ordered Hf0.75Zr0.25Se2 (Amm2, orthorhombic), -1.5% biaxial strain in the (001) plane, other dimensions held
functional: DFT (r2SCAN)
computed smallest valence-to-conduction band gap at the same k-point: 0.473 eV

H12CuSnN2O6 (P-1, triclinic)
functional: hybrid DFT (HSE06)
maximum spin magnetic moment on a single atom: 0.708 μB

W2V2Se7Te (P3m1, trigonal)
functional: PBE+D3(BJ)
net magnetic moment μ: 0.1 μB per atom

ordered Mg0.2Zn0.8O (Cm, monoclinic), +2% biaxial strain in the (100) plane
functional: HSE06@PBE
computed smallest valence-to-conduction band gap at the same k-point: 2.661 eV
experiment: Mg0.2Zn0.8O (alloy, Fm-3m): smallest direct gap 4.73 eV (film, abstract says band gap)

PdRuCo8 (P2/m, monoclinic), -2% biaxial strain in the (010) plane
functional: DFT (r2SCAN)
net magnetic moment μ: 1.6 μB per atom

zirconium ditelluride, two-dimensional (2D) nanosheet
functional: DFT-PBEsol
electron work function: 4.9 eV

yttrium niobate (Imm2, orthorhombic)
functional: DFT-PBEsol
m_e*: 1.07 m₀

Ti3SiC4 (P-43m, cubic)
functional: DFT-PBEsol
formation energy per atom: 0.0 eV atom⁻¹

KH2PO3S (Cm), +0.5% biaxial strain in the (010) plane
functional: DFT-PBEsol
unit-cell parameter a: 6.522 Å
b lattice parameter: 6.237 Å
unit-cell parameter c: 5.936 Å
theoretical density: 2.218 g/cm³
average nearest-neighbour interatomic distance: 1.505 Å
shortest center-to-vertex distance in the P coordination polyhedron: 1.555 Å
experiment: KH2PO3S (Cm): a = 6.549, b = 6.317, c = 5.894 Å (293 K, X-ray diffraction, on the paper's own axes)

CdZn5O6 (P-4m2, tetragonal), on the lattice of MgZn5O6
functional: DFT-PBE
m_e*: 0.09 m₀

Ba2SrTi3O9 (Cmmm), -1% biaxial strain in the (001) plane
functional: SevenNet-l3i5 (machine-learned potential)
cell volume per atom: 13 A^3/atom

PdSe (P63/mmc)
functional: DFT (r2SCAN)
computed VBM–CBM gap: 0.0 eV
experiment: PdSe (B34, P42/m): band gap 0.2 eV (polycrystal, thermal gap, n-type)